DFT results

| Compound | Space group | System | Theory | Remark | Result | experiment |
|---|---|---|---|---|---|---|
| monoclinic ZrO2 | P21/c | - | DD-RSH-CAM | - | calculated maximum gap around the Fermi energy 6.304 eV; calculated E_gap (HOMO-LUMO) 6.304 eV | band gap = 5.5 eV |
| CaCo4P2 | P42/mnm | Zr substituting for Ca, 1 in 4 | DFT (r2SCAN) | - | a-axis length 6.984 angstrom; unit-cell edge length c 3.475 angstrom; mean dopant-site bond length (CN = 20) 2.990 angstrom; volume change per atom -1.214 % | - |
| (010) orthorhombic CoGa2 surface | Cmcm | 12.6 Å film | MS-PBEl | - | calculated electronic band gap 0.00 eV | - |
| A15 Cr3Rh | Pm-3n | ruthenium atom occupying a rhodium lattice site (Ru(Rh)), 1 in 8 | GAM | doubtful: it includes the strain energy of another functional's geometry | substitution energy -0.04 eV | - |